{"formula": "Zr4SeS5Te2", "sg": "P1", "xc": "r2SCAN+D3(BJ)", "density [g/cm³]": 4.660, "mean distance to the nearest neighbour [Å]": 2.622, "lattice constant a [Å]": 7.294, "lattice constant b [Å]": 7.308, "lattice constant c [Å]": 7.514, "mean distance from the Zr site to its 6 nearest neighbours [Å]": 2.665}
{"formula": "orthorhombic SiS2", "sg": "Ibam", "case": "-4.5% biaxial strain in the (010) plane, other dimensions held", "xc": "DFT-LDA", "calculated band gap [eV]": 2.5}
{"formula": "Hf3Nb2C3N2", "sg": "I4/mmm, no. 139", "xc": "N12", "density of states within about 0.2 eV of the Fermi level [states/eV per atom]": 0.325}
{"formula": "Au6ZnGa intermetallic", "sg": "Cmmm, no. 65", "xc": "DFT (PBEsol)", "density of states within about 0.2 eV of the Fermi level [states/eV per atom]": 0.290}
{"formula": "Mn3Co4Pt intermetallic", "sg": "P-4m2, no. 115", "xc": "DFT (PBEsol)", "remark": "doubtful", "density of states within about 0.2 eV of the Fermi level [states/eV per atom]": 1.050, "spin polarisation near the Fermi level [%]": -41.51, "largest spin moment on one atom [μB]": 2.765}
{"formula": "InCr4NiSe8", "sg": "F-43m", "xc": "vdW-DF2", "remark": "doubtful: the cell isn't fully relaxed", "density of states within about 0.4 eV of the Fermi level [states/eV per atom]": 0.503, "spin polarisation near the Fermi level [%]": -16.23, "largest spin moment on one atom [μB]": 2.991}
{"formula": "NpSbSe", "sg": "P4/nmm, no. 129", "xc": "PET-OMat-S (machine-learned potential)", "formation energy [eV/atom]": -0.8}
{"formula": "ordered Ga0.8Al0.2Sb", "sg": "Cm, no. 8", "xc": "DFT-LDA", "volume [Å³/atom]": 28}
{"formula": "rosiaite (PbSb2O6)", "case": "+0.75% uniaxial deformation along [1-100]", "xc": "DFT-LDA", "calculated smallest direct gap [eV]": 2.114}
{"formula": "C14H4S12", "sg": "P-1, no. 2", "case": "-1.2% equibiaxial strain in (010)", "xc": "rVV10", "volume [Å³/atom]": 15, "lab value": "unstrained C14H4S12 (P-1): volume = 15.67 Å³/atom (292 K, diffraction)"}
{"formula": "Fe2Ni3Cu intermetallic", "sg": "P4/mmm, no. 123", "case": "+1.5% (110) biaxial strain, out-of-plane dimension fixed", "xc": "DFT (r2SCAN)", "net magnetic moment [μB/atom]": 1.2}
{"formula": "Sc2Se (scandium selenide)", "sg": "P-3m1, no. 164", "xc": "r2SCAN+rVV10", "formation energy [eV/atom]": -1.1}
{"formula": "ZrMo5 intermetallic", "sg": "Cmmm, no. 65", "xc": "WC", "density of states within about 0.2 eV of the Fermi level [states/eV per atom]": 0.502}
{"formula": "In5Sn2 intermetallic", "sg": "C2/m, no. 12", "xc": "MACE-MPA-0 (machine-learned potential)", "remark": "doubtful: it relaxed to a cell whose proportions differ from the given one's by over 8%", "volume [Å³/atom]": 27}
{"formula": "Sc2FeGa4Sn2 intermetallic", "sg": "I4/mmm, no. 139", "case": "+0.75% equibiaxial strain in (001)", "xc": "DFT (r2SCAN)", "energy relative to the unstrained cell [meV/atom]": 1.072, "mean in-plane stress, positive in tension [GPa]": 1.191}
{"formula": "ordered Hg0.6Zn0.4Se", "sg": "Cm, no. 8", "xc": "PET-MAD-S 1.6 (machine-learned potential)", "formation energy [eV/atom]": -0.5}